{"formula": "In3Al11O18", "sg": "R32, no. 155", "xc": "r2SCAN+rVV10", "average volume per atom [Å³ per atom]": 12}
{"formula": "Ta2VCdP2S2", "sg": "R-3m, no. 166", "xc": "r2SCAN", "average volume per atom [Å³ per atom]": 18}
{"formula": "HgMo2Te4", "sg": "R-3m, no. 166", "xc": "r2SCAN+rVV10", "average volume per atom [Å³ per atom]": 26}
{"formula": "Zn2Be2TeSe3", "sg": "Pc", "xc": "r2SCAN", "average volume per atom [Å³ per atom]": 21}
{"formula": "Sr5AgAs3", "sg": "P63/mcm, no. 193", "xc": "HSE06", "average volume per atom [Å³ per atom]": 30}
{"formula": "Y3PuGe3", "sg": "C2", "xc": "r2SCAN", "average volume per atom [Å³ per atom]": 25}
{"formula": "Ba2PbO2(SO4)", "sg": "Cmc21, no. 36", "xc": "r2SCAN", "average volume per atom [Å³ per atom]": 19}
{"formula": "MgRh2Ge2", "sg": "P-3m1, no. 164", "xc": "HSE06", "average volume per atom [Å³ per atom]": 16}
{"formula": "NaSnP", "sg": "R3m, no. 160", "xc": "r2SCAN+rVV10", "average volume per atom [Å³ per atom]": 26}
{"formula": "HfFe8Si4", "sg": "Immm, no. 71", "xc": "r2SCAN", "average volume per atom [Å³ per atom]": 12}
{"formula": "Ni5Ir2Al5GeSi2", "sg": "R3m, no. 160", "xc": "r2SCAN", "average volume per atom [Å³ per atom]": 13}
{"formula": "HgBeTe2", "sg": "I-42d, no. 122", "xc": "r2SCAN+rVV10", "average volume per atom [Å³ per atom]": 28}
{"formula": "MoSi2O6", "sg": "C2/c, no. 15", "xc": "r2SCAN+U", "average volume per atom [Å³ per atom]": 12}
{"formula": "Ca8PbCu7F32", "sg": "P1", "xc": "r2SCAN+U", "average volume per atom [Å³ per atom]": 13}
{"formula": "K3VS4", "sg": "Pnma", "xc": "r2SCAN+rVV10", "average volume per atom [Å³ per atom]": 27, "experiment": "volume = 27.56 Å³/atom (diffraction)"}
{"formula": "MgZnAs2", "sg": "P21/c", "xc": "r2SCAN+rVV10", "average volume per atom [Å³ per atom]": 21}
{"formula": "Bi2Cd3OF10", "sg": "P1, no. 1", "xc": "r2SCAN+rVV10", "average volume per atom [Å³ per atom]": 14}
{"formula": "AgMg4In4SnTe12", "sg": "C2, no. 5", "xc": "r2SCAN+rVV10", "average volume per atom [Å³ per atom]": 35}
{"formula": "LiAc2AgO4", "sg": "P4/mmm, no. 123", "xc": "r2SCAN", "average volume per atom [Å³ per atom]": 16}
{"formula": "NaMgZn2InS5", "sg": "P21/m, no. 11", "xc": "r2SCAN", "average volume per atom [Å³ per atom]": 20}
{"formula": "La3Co4Si4I", "sg": "I-4m2", "xc": "r2SCAN", "average volume per atom [Å³ per atom]": 21}
{"formula": "LiCuO2", "sg": "P21/c", "xc": "r2SCAN+U+rVV10", "average volume per atom [Å³ per atom]": 9}
{"formula": "ThRh2In", "sg": "P63/mmc", "xc": "r2SCAN", "average volume per atom [Å³ per atom]": 20}
{"formula": "LiZn4Ga", "sg": "P21/m, no. 11", "xc": "r2SCAN+rVV10", "average volume per atom [Å³ per atom]": 14}
{"formula": "CsSi21As3", "sg": "Pm, no. 6", "xc": "r2SCAN", "average volume per atom [Å³ per atom]": 23}
{"formula": "CaCo3As8O16", "sg": "P-4b2, no. 117", "xc": "r2SCAN+U", "average volume per atom [Å³ per atom]": 15}
{"formula": "BaNiO2", "sg": "Pnma, no. 62", "xc": "r2SCAN+rVV10", "average volume per atom [Å³ per atom]": 15, "experiment": "BaNiO2 (Cmcm): volume = 15.66 Å³/atom (diffraction)"}
{"formula": "Co7CrAs16O48", "sg": "C2/m", "xc": "r2SCAN+U", "average volume per atom [Å³ per atom]": 10}
{"formula": "TiSn3Ge4O12", "sg": "R-3", "xc": "r2SCAN", "average volume per atom [Å³ per atom]": 15}
{"formula": "BeAl2SnN4", "sg": "Pmn21, no. 31", "xc": "HSEsol", "average volume per atom [Å³ per atom]": 10}
{"formula": "orthorhombic Y2TiO5", "sg": "Pnma, no. 62", "xc": "r2SCAN", "average volume per atom [Å³ per atom]": 13}
{"formula": "Ca19Pb3HgSn6As8Se16", "sg": "R-3m, no. 166", "xc": "r2SCAN+rVV10", "average volume per atom [Å³ per atom]": 27}